[HSE06 hybrid DFT] orthorhombic CuHgSeCl [Pbam, No. 55]: computed energy band gap = 1.6 eV
[HSE06 hybrid DFT] triclinic Li₁₀CrSi₃O₁₄ [P1, No. 1]: computed energy band gap = 2.1 eV
[DD-r2SCANH with spin-orbit coupling] monoclinic Sr₂Bi₂O₃S₂ [C2, No. 5]: computed energy band gap = 2.7 eV
[HSE06 hybrid DFT] Li5GeN3 [C2/m]: computed energy band gap = 3.8 eV
[HSE06 hybrid DFT] monoclinic KTlHfO₃ [P2₁/m, No. 11]: computed energy band gap = 3.2 eV
[HSE06 hybrid DFT] GaThI [P-3m1]: computed energy band gap = 0.0 eV
[r2SCAN+rVV10] hexagonal CsPbCl₃ (cesium lead chloride) [P6₃mc, No. 186]: computed energy band gap = 3.6 eV
[r2SCAN meta-GGA] HfAuAl [P63mc]: computed energy band gap = 0.0 eV
[HSE06 hybrid DFT] trigonal BeSO₄ (beryllium sulfate) [P3₁21, No. 152]: computed energy band gap = 9.0 eV
[r2SCAN+U] TlFe(SeO4)2 [P321]: computed energy band gap = 2.2 eV
[r2SCAN meta-GGA] hexagonal GdGaAl [P6₃/mmc, No. 194]: computed energy band gap = 0.0 eV
[r2SCAN meta-GGA] Sr8Fe2O7N2 [C2/m]: computed energy band gap = 0.2 eV
[HSE06 hybrid DFT] TlMn3AlO8 [R-3m]: computed energy band gap = 2.9 eV
[HSE06+D3] monoclinic PdPtI₄ [P2₁, No. 4]: computed energy band gap = 1.6 eV
[HSE06 hybrid DFT] trigonal RbK₃Ni₂C₄ [P3̄m1, No. 164]: computed energy band gap = 1.1 eV
[HSE06 hybrid DFT] cubic Rb₂HgBeF₆ [Fm3̄m, No. 225]: computed energy band gap = 4.7 eV
[r2SCAN+U] monoclinic CoMnFeO₄ [C2/c, No. 15]: computed energy band gap = 0.9 eV
[r2SCAN meta-GGA] rhombohedral Tb₂O₃ (terbium(III) oxide) [R3̄c, No. 167] (remark: 4f levels left out): computed energy band gap = 4.8 eV [expt.: Tb2O3 (Ia-3): band gap = 3.8 eV]
[DD-r2SCANH with spin-orbit coupling] tetragonal NaCuO [I4/mmm, No. 139]: computed energy band gap = 3.3 eV
[r2SCAN meta-GGA] CeCuSi2 [Cmcm]: computed energy band gap = 0.0 eV
[r2SCAN+U] cubic As₂O₅ (arsenic pentoxide) [I2₁3, No. 199]: computed energy band gap = 3.4 eV
[HSE06 hybrid DFT] rhombohedral ZnRhF₆ [R3̄, No. 148]: computed energy band gap = 2.2 eV
[r2SCAN meta-GGA] triclinic CuMn₂TiO₆ [P1̄, No. 2]: computed energy band gap = 0.1 eV
[DFT (PBE)] orthorhombic Ta₄Mo₇B₈ [Immm, No. 71], ISPIN = 1: computed energy band gap = 0.0 eV
[HSE06 hybrid DFT] tetragonal CsPb₂Br₅: computed energy band gap = 3.9 eV [expt.: optical gap = 3.8 eV (powder, diffuse reflectance onset)]
[HSE06 hybrid DFT] monoclinic Ba₂GeSe₄ [P2₁/m, No. 11]: computed energy band gap = 2.4 eV
[r2SCAN+rVV10] tetragonal KAuBr₃ [I4/mmm, No. 139]: computed energy band gap = 0.2 eV
[r2SCAN meta-GGA] La2Pt3Si5 [Ibam]: computed energy band gap = 0.0 eV
[HSE06 hybrid DFT] orthorhombic RbSnClF₂ [Cmc2₁, No. 36]: computed energy band gap = 5.0 eV
[r2SCAN meta-GGA] Ni2GaGe [P21]: computed energy band gap = 0.0 eV
[HSE06 hybrid DFT] orthorhombic SrY₂S₄ [Cmcm, No. 63]: computed energy band gap = 2.3 eV [expt.: SrY2S4 (orthorhombic, Pnma): band gap = 3.1 eV]
[HSE06 hybrid DFT] Lu(OH)3 [P1]: computed energy band gap = 6.4 eV